Calculated properties

MACE-MPA-0 (machine-learned potential) predicts that NbTaY2O8 (C2, #5) has an atomic volume of 12.8 A^3/atom. PET-OMAD-S (machine-learned potential) gives TiZr3O8 (P-4m2, #115) (external pressure of 10 GPa) an atomic volume of 10.2 A^3/atom. PBE predicts that BC8 Si (external pressure of 1.5 GPa) has an atomic volume of 18.1 A^3/atom. As measured, Si (Ia-3) at ambient pressure has a volume of 18.26 Å³/atom (diffraction). PET-OMAD-S (machine-learned potential) gives Cd4ZrCaSb4 (P2/m, #10) (ε_biax = -1.5% in the (001) plane) (remark: doubtful: it relaxed to a cell whose proportions differ from the given one's by over 8%) an atomic volume of 26.3 A^3/atom. revTPSS gives SnHfO4 (P-4m2, #115) an atomic volume of 11.3 A^3/atom. PBEsol+D3(BJ)-ATM gives LiOH (P4/nmm, #129) (uniaxial strain ε = -1.6% along [110]) an atomic volume of 8.1 A^3/atom. When unstrained LiOH (P4/nmm) is measured, the volume is 9.08 Å³/atom (diffraction). Stillinger-Weber (force field) gives ZnCd3S3Se (R3m, #160) (ε_biax = +0.8% in the (10-10) plane) an atomic volume of 24.5 A^3/atom. MACE-MPA-0 (machine-learned potential) predicts that Zr4C3N (Pm-3m, #221) has an atomic volume of 12.9 A^3/atom. GFN1-xTB (tight binding) gives Ga4Al4As7Sb (Pm) (-1% uniaxial strain along [001]) an atomic volume of 23.3 A^3/atom. rev-vdW-DF2 predicts that GeBiSbS4 (R3m) has an atomic volume of 23.8 A^3/atom. PBE+SOC gives HfSiC2 (P6_3mc, #186) an atomic volume of 13.3 A^3/atom. PET-OMat-S (machine-learned potential) gives Fe2AsSb (Amm2, #38) an atomic volume of 15.8 A^3/atom. r2SCAN gives Ir5Ce (P6/mmm, #191) (external pressure of 20 GPa) an atomic volume of 16.2 A^3/atom. Measurements on Ir5Ce (P6/mmm) at ambient pressure find a volume of 17.43 Å³/atom (diffraction). LDA predicts that B2 ScAg (Pm-3m) has an atomic volume of 18.7 A^3/atom. When it is measured, the volume is 19.86 Å³/atom (diffraction). PBE gives rock-salt YN (Fm-3m) an atomic volume of 14.7 A^3/atom. As measured, it has a volume of 14.50 Å³/atom (diffraction). PBE gives hcp Re (P6_3/mmc, #194) (uniaxial strain ε = -1.6% along [1-100]) an atomic volume of 14.8 A^3/atom. When unstrained Re (P63/mmc) is measured, the volume is 14.71 Å³/atom (diffraction). PBEsol gives GaInS3 (R32, #155) an atomic volume of 19.9 A^3/atom. SevenNet-0 (machine-learned potential) predicts that Ti2SrBaO6 (Fm-3m, #225) has an atomic volume of 12.7 A^3/atom. PBE predicts that rhombohedral BaTiO3 (R3m) (-3% biaxial strain in the (0001) plane) has an atomic volume of 12.9 A^3/atom. Experiment gives unstrained BaTiO3 (R3m) a volume of 12.84 Å³/atom (diffraction). PBE gives IrMgAs2 (R3m, #160) an atomic volume of 23.9 A^3/atom. r2SCAN+rVV10 gives PAsO4 (Pnma, #62) (ε_biax = -0.8% in the (001) plane) an atomic volume of 12.3 A^3/atom. Measurements on unstrained PAsO4 (Pnma) find a volume of 12.71 Å³/atom (diffraction). PBE gives Os4MnC2P (I4/mcm, #140) an atomic volume of 12.4 A^3/atom. AM05 gives W3V (Cmmm, #65) an atomic volume of 15.1 A^3/atom. rigid-ion Morse (force field) predicts that ZnCoO2 (Cm, #8) (ε_biax = -1% in the (001) plane) has an atomic volume of 11.7 A^3/atom. r2SCAN gives AlCuAg (P3m1, #156) an atomic volume of 14.8 A^3/atom. PET-OMat-S (machine-learned potential) gives SnO2 (P6_3/mmc, #194) an atomic volume of 29.4 A^3/atom. Experiment gives SnO2 (P42/mnm) a volume of 11.92 Å³/atom (diffraction). r2SCAN+rVV10 predicts that MoNbSe3Te (P3m1, #156) has an atomic volume of 22.7 A^3/atom. PBE gives In2AsSb (P-4m2) an atomic volume of 33.0 A^3/atom. PET-OMat-S (machine-learned potential) gives SnMg2GeO6 (R3, #146) an atomic volume of 10.9 A^3/atom. PET-OMat-S (machine-learned potential) predicts that VCoSi2 (P4/mmm, #123) has an atomic volume of 11.8 A^3/atom. LDA predicts that MoWO6 (P4cc, #103) (ε_biax = -0.8% in the (001) plane) has an atomic volume of 12.5 A^3/atom. rev-vdW-DF2 predicts that CdSnO2 (Imma, #74) has an atomic volume of 17.4 A^3/atom.